Simulation summary

According to TM, magnesium cyanamide (space group No. 166) has an average volume per atom of 10.7 Å³/atom.

At the PBEsol level, BaCa2Sb2 (space group P-3m1) shows an average volume per atom of 37.6 Å³/atom.

At the r2SCAN+D3(BJ) level, carbon dioxide (space group No. 15) (remark: doubtful) shows an average volume per atom of 15.2 Å³/atom. Experimentally, CO2 (Pa-3) has a volume of 14.82 Å³/atom (150 K, diffraction).

At the HSE06 level, La1 Pt2 Sr1 Zn2 (space group No. 164) shows an average volume per atom of 23.5 Å³/atom.

At the rVV10 level, CuSiTe3 (space group R-3) shows an average volume per atom of 26.8 Å³/atom.

According to HSE06, Cu1 Ge1 Sr1 (space group No. 194) (-0.8% biaxial strain in the (11-20) plane) has an average volume per atom of 23.6 Å³/atom.

At the PBEsol level, Al1 Co3 Y1 Zr1 (space group No. 160) shows an average volume per atom of 14.6 Å³/atom.

At the PET-OMat-S (machine-learned potential) level, Sb2 Se1 Y3 (space group No. 164) shows an average volume per atom of 27.9 Å³/atom.

At the PBEsol level, Ca1 O3 (space group No. 41) shows an average volume per atom of 12.0 Å³/atom.

According to HSE06, Ag2 C4 K1 N4 Na1 (space group No. 10) (at 6 GPa) has an average volume per atom of 15.5 Å³/atom.

At the HSE06 level, Al4 Ge4 Sc3 Y1 (space group No. 8) shows an average volume per atom of 18.5 Å³/atom.

At the r2SCAN+rVV10 level, aluminum monotelluride (space group No. 166) (+1.5% biaxial strain in the (0001) plane) shows an average volume per atom of 32.1 Å³/atom.